DFT results

SrCaZnGa (F-43m, No. 216), on the lattice of SrCaMgGa by r2SCAN (remark: doubtful) -> average Fermi velocity 6.476 10⁵ m/s
RbSnInBr2Cl4 (C2, No. 5) by r2SCAN -> max. Γ phonon freq. (computed cell) 241.3 cm-1
TiMoCN (P4mm, No. 99) by HSE06 -> computed energy band gap 0.00 eV
hexagonal zinc monosulfide, +1% biaxial strain in the (10-10) plane by r2SCAN -> cell volume per atom 19.8 Å³/atom [measured: unstrained ZnS (P63mc): volume 19.81 Å³/atom (diffraction)]
Heusler FeCo2Ga, +1.5% uniaxial strain along [111], other dimensions held by HSE06 -> net magnetization 1.57 Bohr magnetons per atom [measured: unstrained FeCo2Ga (Fm-3m): saturation moment per atom 1.292 μB]
Ruddlesden–Popper Sr3Ti2O7 (I4/mmm), +0.75% shear strain between [100] and [001] by PBEsol -> lowest zone-centre optic mode frequency (negative when imaginary) 82.68 cm-1, relative permittivity εr (electronic contribution, averaged over directions) 5.439, orientationally averaged refractive index in the long-wavelength limit 2.332 [measured: unstrained Sr3Ti2O7 (I4/mmm): electronic permittivity 4.7 (powder, infrared reflectivity fit)]
Nd2AuZnSi2 (P-6m2, No. 187), at 2 GPa by PBEsol+U -> electronic density of states near the Fermi level (within about 0.2 eV) 0.631 states/eV per atom, spin polarisation of the electronic states near the Fermi level 11.05 %, largest on-site spin moment 2.958 μ_B
LaLuNiCu (Amm2, No. 38) by r2SCAN -> ρ_calc 8.442 g/cc, ⟨dNN⟩ 2.741 Å, unit-cell edge length a 4.356 Å, b-axis lattice constant 3.754 Å, cell length c 10.49 Å, ⟨dNN⟩ (Lu site, 7-fold coordination) 2.931 Å
ordered Mg0.75Zn0.25O (P4/nmm, No. 129) by PET-OMAD-S (machine-learned potential) -> mean phonon thermal conductivity κph at a temperature of 300 K 14.79 W/m·K, 300 K lattice thermal conductivity (LTC) transverse to the c axis 15.92 W/m·K, lattice thermal conductivity in the c direction at room temperature 12.52 W/m·K, Tr(κL)/3 at room temperature with zero isotopic mass variance 15.30 W/m·K
Hf4RhZn (P4/mmm, No. 123) by r2SCAN+SOC -> electronic density of states near the Fermi level (within about 0.2 eV) 0.559 states/eV per atom
AsNO (I212121, No. 24) by LDA -> computed energy band gap 2.19 eV
Hf2TiSe6 (C2/m) by HSE12 -> computed direct band gap 0.988 eV
2H-SiC (P63mc), +0.75% biaxial strain in the (11-20) plane by r2SCAN -> computed direct band gap 4.473 eV [measured: unstrained SiC (3C, F-43m): smallest direct gap 6.0 eV (298 K)]
AgAlSiSe4 (I-4, No. 82), +2% uniaxial strain along [001], other dimensions held by r2SCAN -> static dielectric constant κ 8.5
ordered CaCd1.5Zn0.5O3 (C2, No. 5) by MACE-MPA-0 (machine-learned potential) -> lowest zone-centre optic mode frequency (negative when imaginary) 60.76 cm-1
AuAg (Pmma, No. 51) by CHGNet 0.3.0 (machine-learned potential) -> cell volume per atom 18.0 Å³/atom